DFT results

KNa2Mn2O4 [#63]
functional: PBE+U
cell volume per atom: 15.9 A^3/atom

Ti3VO8 [#8], biaxially strained by -1.5% in the (001) plane
functional: PBE+U
net spin moment: 0.08 Bohr magnetons per atom

Ti6BSi2 [#189]
functional: PBEsol
density of electronic states g(E) within roughly 0.2 eV on either side of the Fermi level: 0.660 states/eV per atom

PtMoSe4 [P2/m]
functional: vdW-DF2
E_form: -0.26 eV/atom

Sr2TiMnO6 [#123]
functional: PET-OMat-S (machine-learned potential)
remark: not the ground state
elastic stiffness coefficient c44: 104.8 GPa

Pb2HfTiO6 [#123]
functional: HSE06
calculated minimum direct energy gap: 2.855 eV

Fe3Pt2Ni3 [#47], applied [100]–[010] shear of +4.5%
functional: PBE
net spin moment: 1.43 Bohr magnetons per atom

vanadium diselenide, 2D sheet
functional: HSE06
maximum site-projected spin moment: 1.274 μB

SnSi3S8 [#5], applied [010]–[001] shear of +1.8%
functional: HSE06
calculated band gap: 3.36 eV

HfPtSi4 [#38], constrained to the TiPtSi4 lattice
functional: PBEsol
mean nearest-neighbour (NN) spacing: 2.540 Å
mean bond length between the Hf site and its 10 nearest neighbours: 2.708 Å

mercury sulfide [#154]
functional: PBE
remark: doubtful
cell volume per atom: 28.0 A^3/atom
observed: volume 23.55 Å³/atom (diffraction)

CdZnSSe [R3m], +0.5% biaxial strain in the (0001) plane
functional: HSE06@PBE
calculated minimum direct energy gap: 1.538 eV
observed: Cd0.5Zn0.5S0.5Se0.5 (wurtzite, P63mc): band gap 2.43 eV (film, 300 K, optical transmission)

L12 Ag3Au [#221]
functional: LDA
calculated band gap: 0.00 eV

Ga2AlP3 [#156]
functional: HSE06@PBE
calculated minimum direct energy gap: 2.838 eV

BaZrTe3 [#194]
functional: PET-MAD-S 1.6 (machine-learned potential)
cell volume per atom: 34.8 A^3/atom

TiTaO4 [Pnc2], on the lattice of ScTaO4
functional: HSE06
maximum site-projected spin moment: 0.691 μB

ErAs [Fm-3m]
functional: PBE
length of lattice vector a: 5.831 Å
density ρ: 8.116 g cm⁻³
mean nearest-neighbour (NN) spacing: 2.915 Å
min. NN distance for Er: 2.915 Å
observed: a = 5.74 Å (NaCl type)

niobium germanium carbide [#156]
functional: SevenNet-l3i5 (machine-learned potential)
frequency of the lowest Γ-point optical mode (negative values denote imaginary frequencies): 44.48 cm-1

CaY2CrO6 [#148], under 12 GPa
functional: LAK
net spin moment: 0.20 Bohr magnetons per atom

MgZnSiO4 [C2/m], -3% uniaxial strain along [010]
functional: r²SCAN
remark: doubtful
harmonic mean of the directional hole effective masses: 1.571 m_0

Ga5AlN6 [#156]
functional: PET-OMAD-S (machine-learned potential)
cell volume per atom: 11.2 A^3/atom

NaO [P-62m]
functional: AM05
E_form: -1.11 eV/atom
observed: formation enthalpy -510.9 kJ/mol for Na2O2 (298 K)

ScCu2InO4 [P-3m1], +1% biaxial strain in the (0001) plane
functional: r²SCAN
remark: without LO-TO splitting
maximum zone-center phonon frequency (no LO-TO splitting): 735 cm-1

GaAuSb [#129]
functional: LDA
E_form: 0.07 eV/atom

Ta3GeSn2 [#156]
functional: r²SCAN
cell volume per atom: 22.8 A^3/atom

niobium pentoxide [#59], ε_biax = +2.25% in the (010) plane, all other strains zero
functional: SevenNet-0+D3(BJ) (machine-learned potential)
elastic strain energy: 12.04 meV atom⁻¹
average in-plane stress (tensile positive): 5.432 GPa

zinc silicon nitride [#156], uniaxially strained by -1% along [0001]
functional: PET-MAD-S 1.6 (machine-learned potential)
elastic strain energy: 1.168 meV atom⁻¹
uniaxial normal stress (compression negative): -3.690 GPa

MgCd2ZnO4 [#160]
functional: PBEsol
frequency of the lowest Γ-point optical mode (negative values denote imaginary frequencies): 35.02 cm-1

TaReS3Te [#156]
functional: SevenNet-l3i5 (machine-learned potential)
remark: doubtful: it includes the strain energy of another functional's geometry
E_form: -0.44 eV/atom

Ga2GeSiO7 [#8]
functional: PBEsol0
calculated band gap: 4.97 eV

Al5Ga3Te4Se4, 2D sheet, +0.8% in-plane biaxial strain
functional: PBEsol
calculated minimum direct energy gap: 1.293 eV

Hf5Co4Ni [#123]
functional: r²SCAN+rVV10
density of electronic states g(E) within roughly 0.2 eV on either side of the Fermi level: 0.619 states/eV per atom
spin polarization P close to the Fermi level: 13.72 %
maximum site-projected spin moment: 1.327 μB